Crystal	Symmetry	Functional	Cell volume per atom [Å³/atom]	observed
Os2Al2Si	I4mm, tetragonal	r2SCAN	13.3	-
La5Y3O12	Pm, monoclinic	HSE06	15.7	-
V4Os	R-3m, rhombohedral	r2SCAN	13.2	-
BaMg3Ga2Ge2O10Cl2	C2, monoclinic	r2SCAN	13.7	-
GeBr2	P-3m1	r²SCAN+D4	29.7	GeBr2 (P21/c): volume 30.49 Å³/atom (diffraction)
Zn3TeSe2	P3m1, trigonal	r2SCAN	24.7	-
Ti8MoC6Sb2	Cm, monoclinic	r2SCAN	13.5	-
BaTa24Re10Ge4	P4/mmm, tetragonal	r²SCAN+rVV10	17.9	-
La3O4	R-3m, rhombohedral	r2SCAN	16.9	-
malayaite (CaSnSiO5)	-	r2SCAN	12.2	volume 12.17 Å³/atom (diffraction)
In16Se7S16F	Pm	HSEsol	29.9	-
Ni8CdZn2Si13	F-43m	r2SCAN	13.4	-
HgFe16Ge7O32	Cm, monoclinic	r²SCAN+U	10.9	-
LaC6N9	Cmcm, orthorhombic	r2SCAN	15.1	-
1T-IrTe2	-	r²SCAN+D4	24.4	IrTe2 (C2): volume 23.77 Å³/atom (100 K, diffraction)
GdMg11TiSi11O36	Pm, monoclinic	r2SCAN	8.5	-